First-principles data

B3LYP predicts that LiIO3 (space group P63) has a volume of 14.2 Å³/atom. In the lab, LiIO3 (P63) shows a volume of 13.44 Å³/atom (diffraction).
PBEsol, harmonic, on the crystal relaxed again in that gives Ti3GeC2 (space group P63/mmc) (remark: without LO-TO splitting) a highest zone-center phonon of 679 cm-1. Experiment gives Ti3GeC2 (P63/mmc) a highest zone-centre phonon of 664 cm⁻¹ (highest Raman-active mode, A1g, Raman spectroscopy).
rVV10 gives NiO (space group Fm-3m) a spin moment of Ni of 1.39 μB. When it is measured, the ordered moment is 1.8 μB (rock salt, for Ni, approximate).
LAK gives InP a formation energy of -0.48 eV/atom. Experimentally, it has a formation enthalpy of -22 kcal/mol (sphalerite, 298 K).
PET-OMat, harmonic, on a structure that the potential relaxed and DFT didn't predicts that tetragonal CuKF3 (space group I4/mcm) (remark: without LO-TO splitting) has a highest zone-center phonon of 455 cm-1.
r2SCANh predicts that titanite (TiCaSiO5) (space group C2/c) has a bulk modulus of 140 GPa. Experiment gives TiCaSiO5 (C2/c) a bulk modulus of 131.4 GPa (titanite structure, A2/a, isothermal, high-pressure phase, fit to data above 3.6 GPa, K' fixed at 4, high-pressure X-ray diffraction).
r2SCANh predicts that 1:2 ordered perovskite Nb2MgBa3O9 has a lattice constant a of 5.772 Å and a lattice constant c of 7.084 Å. Experimentally, it has a = 5.774, c = 7.087 Å (diffraction).
r2SCAN predicts that TlCuSe2 (space group I-42d) has a formation energy of -0.30 eV/atom. As measured, it has a formation enthalpy of -98 kJ/mol (at 298 K, by electromotive force measurements).
BEEF-vdW gives chalcopyrite SnCdP2 a lattice constant a of 6.012 Å and a lattice constant c of 11.755 Å. In experiments on SnCdP2 (I-42d), a = 5.9, c = 11.52 Å.
PBE0 gives orthorhombic As2O5 a formation energy of -1.13 eV/atom. In the lab, it shows a formation enthalpy of -217.9 kcal/mol (291 K).
revPBE predicts that ferberite (WFeO4) (remark: in its own antiferromagnetic order) has a magnetic moment of 0.00 μB/atom.
PBE0 predicts that LaAuSb2 (space group P4/nmm) has a formation energy of -0.91 eV/atom.
r2SCAN+U+rVV10 predicts that MoOCl2 (space group C2/m) has a formation energy of -1.44 eV/atom. Experimentally, it has a formation enthalpy of -126 kcal/mol (298 K).
revPBE gives chalcopyrite GaAgSe2 a theoretical band gap of 0.26 eV. Measurements on it find a band gap of 1.79 eV (single crystal, 80 K, optical absorption edge).
HSEsol predicts that InI (space group Cmcm) has a theoretical band gap of 1.39 eV.
BLYP gives cubic perovskite ZrCaO3 a theoretical band gap of 3.31 eV.
RPBE predicts that InNaO2 (space group R-3m) has a lattice constant a of 3.315 Å and a lattice constant c of 16.901 Å. In the lab, InNaO2 (R-3m) shows a = 3.235 Å (rhombohedral delafossite, hexagonal setting).
BLYP gives Mo5Ge3 (space group P63/mcm) a lattice constant a of 7.563 Å and a lattice constant c of 5.236 Å.
revTPSS gives IrNa2O3 (space group C2/m) a spin moment of Ir of 0.46 μB. In the lab, it shows an ordered moment of 0.22 μB (for Ir, zigzag order, neutron diffraction).
vdW-DF3-opt2 gives MnCu6La4S10 (space group P-1) a magnetic moment of 0.24 μB/atom.
optB86b-vdW gives OsTe2 (space group Pa-3) a volume of 22.3 Å³/atom. In the lab, it shows a volume of 21.81 Å³/atom (diffraction).
vdW-DF3-opt2 predicts that Rb2CO3 (space group P21/c) has a lattice constant a of 5.864 Å, a lattice constant b of 10.131 Å, a lattice constant c of 7.124 Å and a cell angle β of 99.29 degrees.
RPBE predicts that Ba2YCu3O7 (space group Pmmm) has a spin moment of Cu of 0.00 μB.
r2SCAN+rVV10 predicts that rock-salt UO has a cohesive energy of 7.02 eV per atom.
PBE gives GaF3 (space group R-3c) a formation energy of -2.58 eV/atom. Measurements on it find a formation enthalpy of -3.0134 eV/atom (hexagonal).
r2SCAN+D4 predicts that SbSBr (space group Pnma) has a volume of 27.2 Å³/atom. In the lab, SbSBr (Pnma) shows a volume of 26.18 Å³/atom (diffraction).
rVV10 gives rock-salt YbSe (space group Fm-3m) a formation energy of -1.91 eV/atom. In experiments on it, the formation enthalpy is -443.9 kJ/mol (298 K).
PBE0 predicts that HgF2 (space group Fm-3m) has a theoretical band gap of 3.63 eV.
PET-OMAD, Reuss's bound at 300 K, on a structure that the potential relaxed and DFT didn't gives delafossite PdCoO2 (space group R-3m) a bulk modulus of 209 GPa. Measurements on it find a bulk modulus of 224 GPa (delafossite, 3rd-order Birch-Murnaghan fit, high-pressure XRD).
PBE0 gives LuLiF4 (space group I41/a) a volume of 11.6 Å³/atom.
optB86b-vdW predicts that hexagonal CrH has an isotropic shear modulus of 162 GPa, an isotropic Young's modulus of 402 GPa, an isotropic Poisson's ratio of 0.240, an elastic constant C11 of 445 GPa, an elastic constant C12 of 174 GPa and an elastic constant C13 of 150 GPa.
RPBE gives MgGa2S4 (space group C2/c) (remark: of the electrons alone, at long wavelengths) a refractive index of 2.31 and a birefringence of 0.130.